Q: What does PET-OMAD-S (machine-learned potential) give for GeI$_{2}$ [P4$_{2}$/mnm, no. 136]?
A: The volume per atom is 36 Å³/atom.
As measured, GeI2 (P-6m2) has a volume of 32.94 Å³/atom (diffraction).

Task: estimate the vdW-DF-cx result for B2 MoTa (under biaxial strain of +0.5% in the (111) plane).
Answer: volume per atom 17 Å³/atom

Task: estimate the SevenNet-l3i5 (machine-learned potential) result for AlO$_{6}$ScY$_{2}$ [R3, no. 146].
Answer: volume per atom 12 Å³/atom

Task: estimate the PET-OMat-S (machine-learned potential) result for C$_{5}$Ti$_{8}$ [R$\bar{3}$m, no. 166] (external pressure of 16 GPa).
Answer: volume per atom 11 Å³/atom